Simulation summary

crystal, space group, system, theory, remark, result, experimental value
α-silver gallium oxide, R-3m, +2% axial strain in the [11-20] direction, HSE06, -, a-axis lattice constant 2.998 Å; lattice parameter c 18.52 Å; density 7.151 g/cm³; mean nearest-neighbour distance 2.010 Å; shortest center-to-vertex distance in the Ag coordination polyhedron 2.095 Å; d_max from Ag to its first coordination shell 2.095 Å, "unstrained AgGaO2 (3-layer polytype, R-3m): a = 2.991, c = 18.555 Å (powder XRD)"
W2IrCu, Cmmm, -, PBEsol, -, N(E) within ~0.2 eV of E_F 0.613 states/eV per atom; Hill shear modulus 132.2 GPa; aggregate Young's modulus Y (VRH) 346.5 GPa; polarization-averaged intraband plasma energy 6.039 eV; orientation-averaged ρλ product 8.588 10⁻¹⁶ Ω m²; Voigt-Reuss-Hill Poisson ratio ν_VRH 0.311, -
tetragonal Sc2HfIn3, P4/mmm, -, r2SCAN, -, a-axis lattice constant 3.177 Å; lattice parameter c 12.99 Å; density 7.760 g/cm³; mean nearest-neighbour distance 3.119 Å, -
tetragonal Na4Be4AsP3, I4mm, pressure: 6 GPa, r2SCAN, -, a-axis lattice constant 5.231 Å; lattice parameter c 12.88 Å; density 2.788 g/cm³; mean nearest-neighbour distance 2.417 Å; shortest center-to-vertex distance in the As coordination polyhedron 2.300 Å; d_max from As to its first coordination shell 2.300 Å, -
trigonal SrNiSO6, P312, -, HSE06, -, calculated band-gap energy 3.17 eV, -
tetragonal Li2AlBS4, I-4, -, PBEsol, -, cell volume per atom 17.1 Å3/atom, -
rhombohedral Y2CBr2, R-3m, [11-20]–[0001] shear strain: +3.6%, LDA, -, calculated lowest direct bandgap 0.816 eV, -
orthorhombic AuCuZn2, Pmmn, -, r2SCAN, -, electrical resistivity at 300 K 5.9 micro-ohm cm, -
W3Al5, Pmmm, on the lattice of Nb3Al5, PBEsol, -, calculated band-gap energy 0.00 eV, -
cubic Na6OTe2, Fm-3m, -, MACE-MPA-0 (machine-learned potential), -, B_0 24 GPa, -
TiPd3Si8, Pm-3m, -, SevenNet-0 (machine-learned potential), -, formation energy per atom -0.22 eV/atom, -
rhombohedral Pb3Sn2SeTe4, R-3m, "under biaxial strain of +1.6% in the (11-20) plane, other dimensions fixed", optB88-vdW, -, calculated lowest direct bandgap 0.485 eV, -
monoclinic NbTi3Si4, Pm, -, SevenNet-l3i5 (machine-learned potential), -, Hill shear modulus 84.47 GPa; aggregate Young's modulus Y (VRH) 215.3 GPa; Voigt-Reuss-Hill Poisson ratio ν_VRH 0.275; longitudinal sound velocity v_l (polycrystalline) 7.521 km/s; polycrystalline transverse sound velocity 4.192 km/s; Debye temperature from elastic constants 562.7 K, -
triclinic AsSBr, P-1, pressure: 4 GPa, DD-r²SCANH, -, calculated lowest direct bandgap 1.822 eV, -
orthorhombic Nb4Mo3Ni, Pmmm, -, PBEsol, -, B_0 223 GPa, -
tetragonal HfNbRuZn, I4/mmm, -, optB88-vdW, doubtful: it relaxed to a cell whose proportions differ from the given one's by over 8%, formation energy per atom -0.29 eV/atom, -
orthorhombic Al3Ni2, Cmmm, -, RPA@r²SCAN, doubtful: it includes the strain energy of another functional's geometry, formation energy per atom -0.49 eV/atom, Al3Ni2 (P-3m1): formation enthalpy = -67.5 kcal/mol (298 K)
CsAg2Cl3, Immm, -, SevenNet-0+D3(BJ) (machine-learned potential), without LO-TO splitting, maximum zone-center phonon frequency (no LO-TO splitting) 210 1/cm, -
Ca3As2P, P-62m, -, SevenNet-0 (machine-learned potential), -, second-order elastic constant C44 19.54 GPa; Voigt-Reuss-Hill Poisson ratio ν_VRH 0.315; longitudinal sound velocity v_l (polycrystalline) 4.855 km/s; polycrystalline transverse sound velocity 2.522 km/s; Debye temperature from elastic constants 283.3 K, -
orthorhombic SnGeSi2O8, Cmm2, -, RS-DDH, -, calculated band-gap energy 5.51 eV, -
tetragonal AgGa3As2S2, P-4m2, -, PBEsol, -, Hill shear modulus 30.28 GPa; aggregate Young's modulus Y (VRH) 79.36 GPa; second-order elastic constant C11 122.3 GPa; second-order elastic constant C12 31.57 GPa; second-order elastic constant C13 55.78 GPa, -
orthorhombic InAl2As3, Imm2, (001)-plane biaxial strain: -1.2%, PET-MAD-S 1.6 (machine-learned potential), -, E_strained − E_unstrained 2.103 meV/atom; half-trace of the in-plane stress tensor (compression negative) -1.151 GPa, -
orthorhombic Hg2SeTe, Pmc2_1, -, HSE06, -, calculated band-gap energy 0.00 eV, -
orthorhombic CdMg3S3Se, Pmm2, -, WC, -, Debye temperature from elastic constants 266.4 K, -
monoclinic Mg3Zn3GeSe8, C2/m, -, LDA, -, N(E) within ~0.4 eV of E_F 0.279 states/eV per atom, -
BaMg3C4N8, R-3m, -, HSE06, doubtful: the cell and its end members may not have kept one structure, mixing enthalpy with respect to R-3m MgCN2 and R-3m BaCN2 114.4 meV/atom, -
zircon-type hafnium silicate, -, -, PET-MAD-S 1.6 (machine-learned potential), -, "average lattice thermal conductivity at 300 K 20.12 W m-1 K-1; in-plane (⊥ c) lattice thermal conductivity at 300 K 18.29 W m-1 K-1; lattice thermal conductivity κ_L along c at 300 K 23.78 W m-1 K-1; mean phonon thermal conductivity κ_ph at 300 K, excluding phonon-isotope scattering 20.28 W m-1 K-1", "thermal conductivity = 13.3 W/(m K) (polycrystal, 97.6% dense, 303 K, laser flash and hot disk)"
monoclinic In4Al4P3As5, Cm, -, PBEsol, -, m_h* (harmonic average over directions) 0.172 m₀; Hill shear modulus 34.18 GPa; aggregate Young's modulus Y (VRH) 87.87 GPa; Voigt-Reuss-Hill Poisson ratio ν_VRH 0.285; empirically estimated Vickers hardness 5.161 GPa, -
Cd4HgSSe4, R3m, +1.6% biaxial strain in the (0001) plane, SOGGA, -, E_strained − E_unstrained 3.469 meV/atom; half-trace of the in-plane stress tensor (compression negative) 1.377 GPa, -
rhombohedral FrKF2, R-3m, -, r²SCAN+D3(BJ), -, total (electronic + ionic) dielectric constant 7.6, -
K2LiYI6, Fm-3m, -, N12, -, calculated band-gap energy 2.97 eV, -
orthorhombic cobalt(II) oxide, Cmc2_1, -, SCAN+rVV10, -, net spin moment 0.00 μ_B/atom, -